Simulation summary

Within r2SCAN, the (111) facet of lanthanum zirconium oxide pyrochlore (remark: may be polar) is found to have a specific surface energy of 1.49 J m⁻².
Within r2SCAN, Zr6FeTe2 [P-62m] is found to have an elongation of the Wulff shape of 1.34, a flatness of the Wulff polyhedron of 1, a largest {hkl} Wulff area fraction of 51 %, an average surface energy of the equilibrium crystal shape of 1.30 J m⁻², an energy of formation for a particle 5 nanometres in size of -0.324 eV per atom and a sphericity of the Wulff shape of 0.93.
Within HSE06, Cu2MgGeSe4 [Pmn21] is found to have a formation energy from the elements of -0.62 eV per atom.
Within r2SCAN, Ti3Pd4 [I4/mmm] is found to have a formation energy from the elements of -0.58 eV per atom.
Bi2SbSe3 [P-3m1] was studied in r2SCAN+D4, where its bulk modulus B0 equals 32 GPa.
Within PBE0, silver tetrafluoroaurate [I4/mcm] is found to have a computed minimum vertical gap between the valence and conduction bands of 4.30 eV, a ρ of 6.69 g/cm^3 and an energy above the lowest-energy combination of other phases of -109 meV atom⁻¹.
Within r2SCAN+D4, yttrium oxide nitrate [Pcca] is found to have a computed bandgap of 3.35 eV.
Tl in dilute solid solution in Mn3FeSi4 [R3] was studied in r2SCAN, where its Tl solution energy E_sol equals 3.48 eV, its E_sol(Tl) at the solubility limit equals 3.48 eV and its lattice volume change per dissolved thallium atom equals 14.5 Å³.
Within LDA, Hf3AlB8 [P6/mmm] is found to have a formation energy from the elements of -0.79 eV per atom.
Within r2SCAN, Y3AgN [Imma] is found to have a bulk modulus B0 of 90 GPa.
Within r2SCAN, a neutral scandium vacancy (V_Sc) in Y3ScO6 [R-3] (Sc-rich growth conditions) is found to have a formation enthalpy of 14.25 eV.
Within r2SCAN+rVV10, the (113) facet of Pr2MgSb4 [P-4m2] is found to have an electron work function of 4.03 eV.
Pr2VSbO8 [I-4m2] was studied in r2SCAN, where its formation energy from the elements equals -2.81 eV per atom.
Within DD-RSH-CAM with spin-orbit coupling, ilmenite zinc tin trioxide is found to have a computed bandgap of 4.39 eV. Measurements on it find an optical gap of 3.7 eV (at an unstated temperature, by optical absorption).
The (190) facet of LiZnI3 [Cmc21] was studied in r2SCAN+rVV10 (remark: perhaps lowered by a distortion), where its specific surface energy equals 0.21 J m⁻².
Ca3Al3N5 [P-1] was studied in G0W0 with the Bethe-Salpeter equation (from r2SCAN) (remark: estimated for the indirect exciton, with the direct one at 4.21 eV), where its computed Eg^opt (G0W0+BSE) equals 4.09 eV.
Within r2SCAN+U+rVV10, Ni7VO16 [P-3m1] (remark: the magnetic order is undecided) is found to have a maximum local magnetic moment of 0.50 μ_B, a saturation magnetisation μ_0M_s of 0.05 T, an abs(P(EF)) of 100 % and an energetic preference for ferromagnetism over the lowest-lying alternative ordering of 0.0 meV per magnetic atom.
An oxygen self-interstitial (O_i) in In6MoO12 [R-3] was studied in the study of a defect (r2SCAN, against HSE06's band edges), where its E_f(defect) at EF = (EV + EC)/2 for the most favorable chemical potentials equals 2.55 eV and its interstitial formation energy at mid-gap (elemental reference) equals 1.45 eV.
Within r2SCAN+U, Mn(BF4)F [C2/c] is found to have an average volume per atom of 13.1 Å3/atom.
The (103) facet of ZrCu6Si2 [P4/mmm] was studied in r2SCAN, where its specific surface energy equals 1.60 J m⁻².
Within r2SCAN, a hydrogen interstitial (H_i) in ruthenium(VI) oxide [P6322] is found to have an E_bind (single H interstitial) of 1.82 eV, a ΔV on adding one H atom of 2.2 Å³ and a change in total cell magnetisation on addition of one hydrogen atom of 0.00 μ_B.
The (210) facet of YPtZn [Pnma] was studied in r2SCAN (remark: on (210), C next to Y, H to Pt and Y), where its dissociation barrier of adsorbed CH4 (r2SCAN) equals 1.21 eV, its dissociative adsorption barrier of gas-phase CH4 (r2SCAN) equals 0.964 eV and its r²SCAN transition state energy for dissociative chemisorption of CH4 equals 0.96 eV.
The (110) surface of GaAl4Sb5 [Imm2] was studied in r2SCAN+rVV10, where its specific surface energy equals 0.87 J m⁻².
Within HSE06, NaLi2Sb [Fm-3m] is found to have a computed bandgap of 1.23 eV.